Computed values

With HSE06, we obtain for RaErAuSe3 (space group Cmcm) (remark: 4f levels left out) a computed least direct gap of 2.07 eV.

With HSE06, we obtain for Ag4Bi2O5 (space group Pnna) a computed least direct gap of 2.91 eV.

With HSE06, we obtain for LiSr2O2Cl (space group No. 166) a computed least direct gap of 4.93 eV and a computed band gap with spin-orbit coupling of 4.46 eV.

With HSE06, we obtain for β-white phosphorus a computed least direct gap of 3.80 eV. In the lab, it shows a band gap of 1.9 eV (fibrous red phosphorus).

With HSE06, we obtain for HgZn2S3 (space group No. 9) a computed least direct gap of 2.16 eV and a computed band gap with spin-orbit coupling of 2.14 eV.

With HSE06, we obtain for MgCd2ZnO4 (space group No. 74) a computed least direct gap of 1.96 eV.

Calculations on cubic GeTe (space group Fm-3m) with HSEsol yield a computed least direct gap of 0.33 eV, a density of 6.49 g/cm³ and an energy above competing phases of 30 meV/atom. As measured, it has a density of 6.19 g/cm³ (β, cubic).

Calculations on K2SiP2 (space group Ibam) with r2SCAN+rVV10 yield a computed least direct gap of 2.01 eV.

With HSE06, we obtain for CaCdSeS (space group No. 156) a computed least direct gap of 1.68 eV and a computed band gap with spin-orbit coupling of 1.65 eV.

With HSE06, we obtain for Na2MgSnTe4 (space group No. 121) a computed least direct gap of 1.34 eV and a computed band gap with spin-orbit coupling of 1.16 eV.

With r2SCANh, we obtain for Sr2VN3 (space group No. 15) a computed least direct gap of 2.52 eV, a computed band gap with spin-orbit coupling of 2.52 eV, a density of 4.65 g/cm³ and an energy above competing phases of -206 meV/atom.

With HSE06, we obtain for strontium orthogermanate (space group No. 33) a computed least direct gap of 5.47 eV and a computed band gap with spin-orbit coupling of 5.47 eV.

Calculations on yttrium hexacyanocobaltate (space group No. 194) with HSE06 yield a computed least direct gap of 6.25 eV.

Calculations on CaSb2F12 (space group No. 2) with HSE06+D3 yield a computed least direct gap of 7.63 eV, a computed band gap with spin-orbit coupling of 7.63 eV, a density of 3.77 g/cm³ and an energy above competing phases of -84 meV/atom.

With HSE06, we obtain for cadmium tetraphosphide (space group No. 14) a computed least direct gap of 1.21 eV. As measured, it has a band gap of 1.15 eV (monoclinic, polycrystal, thermal gap from electrical measurements, resistivity and Hall constant).

With HSE06, we obtain for BaNb2O6 (space group Pbam) a computed least direct gap of 4.63 eV and a computed band gap with spin-orbit coupling of 4.08 eV. In experiments on BaNb2O6 (C2221), the band gap is 3.84 eV (powder, diffuse reflectance) and the band gap is 3.77 eV (powder, diffuse reflectance).

Calculations on InGaTe3 (space group Cc) with HSE06 yield a computed least direct gap of 1.43 eV and a computed band gap with spin-orbit coupling of 1.17 eV.

With HSE06, we obtain for stannite Cu2HgGeS4 (space group No. 121) a computed least direct gap of 1.18 eV, a computed band gap with spin-orbit coupling of 1.17 eV, a density of 5.44 g/cm³ and an energy above competing phases of -21 meV/atom. In experiments on it, the density is 5.5339 g/cm³ (low-temperature tetragonal, calculated from X-ray cell). In experiments on Cu2HgGeS4 (high-temperature orthorhombic, Pmn21), the band gap is 1.6 eV.

Calculations on Sr2CaZr3O9 (space group P4/mmm) with HSE06 yield a computed least direct gap of 5.30 eV and a computed band gap with spin-orbit coupling of 4.86 eV.

With HSE06, we obtain for LaBiOS2 (space group P4/nmm) a computed least direct gap of 1.24 eV and a computed band gap with spin-orbit coupling of 0.67 eV. Experiment gives it a band gap of 1.0 eV (tetragonal layered, CeOBiS2 type, powder, diffuse reflectance).

Calculations on Ba6Fe8S15 (space group No. 87) with HSE06 yield a computed least direct gap of 1.18 eV.

Calculations on cesium heptafluorotungstate(VI) (space group No. 205) with r2SCAN yield a computed least direct gap of 4.98 eV.

With HSE06, we obtain for PbTiTeO6 (space group P312) a computed least direct gap of 2.79 eV.

With HSE06, we obtain for Zn3AlAsS3 (space group R3m) a computed least direct gap of 2.18 eV and a computed band gap with spin-orbit coupling of 2.08 eV.

With HSE06, we obtain for TiTaSbO6 (space group P-1) a computed least direct gap of 3.75 eV, a computed band gap with spin-orbit coupling of 3.66 eV, a density of 6.72 g/cm³ and an energy above competing phases of 18 meV/atom.

With HSE06, we obtain for BiAl7Ge8O28 (space group P1) a computed least direct gap of 5.43 eV, a computed band gap with spin-orbit coupling of 5.08 eV, a density of 4.59 g/cm³ and an energy above competing phases of 47 meV/atom.

With HSE06, we obtain for Sr5Ta4O15 (space group P-3m1) a computed least direct gap of 4.51 eV and a computed band gap with spin-orbit coupling of 4.39 eV. When it is measured, the band gap is 4.75 eV (hexagonal, powder).

Calculations on K2ZnS2 (space group No. 72) with HSE06 yield a computed least direct gap of 3.82 eV. In experiments on it, the optical gap is 3.9 eV (powder, diffuse reflectance).

With HSE06, we obtain for Al2GeTe (space group P-4m2) a computed least direct gap of 1.80 eV and a computed band gap with spin-orbit coupling of 0.86 eV.

Calculations on Mg2Al2O5 (space group No. 46) with HSE06 yield a computed least direct gap of 5.03 eV.

Calculations on calcite-type FeBO3 (space group R-3c) with r2SCANh yield a computed least direct gap of 3.13 eV, a density of 4.28 g/cm³ and an energy above competing phases of -10 meV/atom. In experiments on FeBO3 (R-3c), the density is 4.28 g/cm³ (trigonal, 298 K, X-ray density).

With HSE06, we obtain for Cs2CaTe2 (space group Ibam) a computed least direct gap of 3.25 eV, a computed band gap with spin-orbit coupling of 2.85 eV, a density of 3.66 g/cm³ and an energy above competing phases of 28 meV/atom.